Computed values

formula  space group  system  functional  remark  result  measured
Cs3Ag2AuBi2  C2/m, monoclinic  -  r²SCAN+rVV10  -  calculated band gap Eg 1.3 eV  -
ScCrVO7  R3, rhombohedral  -  r²SCAN+U  -  magnetization M 0.0 μ_B/atom  -
GdScGe  I4/mmm, tetragonal  -  r²SCAN  -  shear modulus 51.4 GPa; E-modulus 125 GPa  -
perovskite TbCrO3  -  -  r²SCAN+U  4f moments left out  maximum magnetic moment on an individual atom 2.37 μ_B; net magnetization 0.00 T; energy of the lowest non-ferromagnetic order relative to the ferromagnetic state -28 meV per magnetic atom  ordered moment = 8.6 μB (for Tb, 1.5 K)
CuPS3  C2221  -  HSEsol  -  enthalpy of formation -0.3 eV atom⁻¹  -
NaCuNiF6  P21, monoclinic  -  r²SCAN+U  -  maximum magnetic moment on an individual atom 1.54 μ_B; net magnetization 0.00 T; unsigned degree of spin polarisation at EF 100 %; energy of the lowest non-ferromagnetic order relative to the ferromagnetic state -65.1 meV per magnetic atom  -
CoFeF7  Imma  -  r²SCAN+U  -  enthalpy of formation -2.1 eV atom⁻¹  -
CsFeO2  Ima2  -  GGA-PBE  -  D_calc 4.89 g/cm^3; decomposition energy ΔEd (compound minus competing phases) 8 meV/atom; energy of cohesion 4.46 eV atom⁻¹  -
BaHgO2  P63/mmc, hexagonal  -  r²SCAN  -  D_calc 6.65 g/cm^3; decomposition energy ΔEd (compound minus competing phases) 37 meV/atom; energy of cohesion 3.77 eV atom⁻¹  -
La4Sn2ICl3  P3m1, trigonal  -  HSE  -  calculated smallest direct gap 0.69 eV  -
MnFeO2(OH)2  P21  -  r²SCAN+U  -  maximum magnetic moment on an individual atom 3.90 μ_B; net magnetization 0.00 T; energy of the lowest non-ferromagnetic order relative to the ferromagnetic state -133 meV per magnetic atom  -
BaFeO3  R3m, rhombohedral  transition: Curie  r²SCAN fit to orders, Monte Carlo  -  Curie temperature TC by total-energy mapping 399 K  BaFeO3 (phase not stated): Curie temperature = 180 K
Y12Pd2Tl3  I4/mmm  -  r²SCAN  -  enthalpy of formation -0.4 eV atom⁻¹  -
Mg2InAsI4  P3m1, trigonal  -  optB86b-vdW  -  D_calc 4.77 g/cm^3  -
CsIn2CrCl6  Cm, monoclinic  -  r²SCAN+U  -  magnetization M 0.0 μ_B/atom  -
Li3Sc3C2Cl4  P-3m1, trigonal  -  r²SCAN  -  enthalpy of formation -1.6 eV atom⁻¹  -
LiAlS2  P-4m2  -  HSEsol  -  enthalpy of formation -1.4 eV atom⁻¹  -
MnSnO4  Cmmm, orthorhombic  -  r²SCAN+U  -  D_calc 6.15 g/cm^3  -
Pt3Au2Ga6Al4  R-3m  -  r²SCAN  -  enthalpy of formation -0.6 eV atom⁻¹  -
trirutile LiFe2F6  P42/mnm, tetragonal  -  GGA-PBE  -  maximum magnetic moment on an individual atom 3.65 μ_B; net magnetization 0.00 T; energy of the lowest non-ferromagnetic order relative to the ferromagnetic state -73 meV per magnetic atom  -
Ho(OH)2Cl  P21/m, monoclinic  -  optB86b-vdW  -  atomic volume 12 Å3/atom  volume = 11.86 Å³/atom (140 K, diffraction)
α-quartz SiO2  P3221  -  r²SCAN+rVV10  -  calculated band gap Eg 6.6 eV  optical gap = 8.5 eV (the onset of absorption, not the exciton's peak, at 80 K, by optical absorption, on a single crystal)
LiPbBr3  R3c, rhombohedral  gap: HSE06, wavelength: 589, thickness: 500  an independent-particle absorption spectrum with spin-orbit coupling (PBE, with HSE06's shift)  -  Abbe number including spin–orbit coupling 12.3  -
SnNb3S6  R-3m, rhombohedral  -  r²SCAN  -  maximum magnetic moment on an individual atom 0.07 μ_B; net magnetization 0.01 T; unsigned degree of spin polarisation at EF 0.0 %  -
MoSi2P4  P63/mmc, hexagonal  gap: G0W0, wavelength: 808, thickness: 500  r²SCAN with independent particles and G0W0's gap, at long wavelengths  -  static refractive index in the independent-particle approximation 3.50; long-wavelength birefringence in the independent-particle approximation 0.468  -
NaNiO2  Pna21, orthorhombic  -  r²SCAN+U  -  atomic volume 13 Å3/atom  NaNiO2 (C2/m): volume = 9.98 Å³/atom (diffraction)
K2MnPdF6  P21/c, monoclinic  -  r²SCAN+U  -  enthalpy of formation -2.6 eV atom⁻¹  -
Na3NiCoMnO6  Cm, monoclinic  -  a test of r²SCAN+U's magnetic order (no splitting calculated)  -  HSE06 mean altermagnetic band splitting 0.000 eV  -
PdTlPb  Cmce, orthorhombic  -  r²SCAN  -  magnetization M 0.0 μ_B/atom  -
FeTiO3  Pna21  -  r²SCAN+U  -  enthalpy of formation -2.5 eV atom⁻¹  FeTiO3 (ilmenite, R-3): formation enthalpy = -1236.6 kJ/mol (298 K)
FeReF7  Cm, monoclinic  -  GGA-PBE  -  magnetization μ_0M (PBE) 0.18 T  -
GaSbO4  I41md  -  GLLB-SC  -  calculated ΔEg (smallest vertical gap minus band gap, GLLB-SC) 0.00 eV  -